Calculated properties

## cerussite (PbCO₃) (Pnma), (010) surface plane, d_slab = 10.5 Å
SCAN results
ionization potential (IP): 7.14 eV

## zinc-blende InP (F-43m), (110) surface plane, d_slab = 8.4 Å
PBEsol+D3(BJ) results
ionization potential (IP): 5.26 eV
expt.: ionisation energy 5.85 eV ((110) face, photoemission)

## Sn₂GeS₂Se₄, neutral Sn-on-Se antisite defect (site 3 of 4) in a sheet, 27-atom supercell
GGA-PBEsol results
ionization potential (IP): 4.95 eV

## Sn2SSe (P21/m), sheet, 1 layer
PBE+rVV10L results
ionization potential (IP): 4.36 eV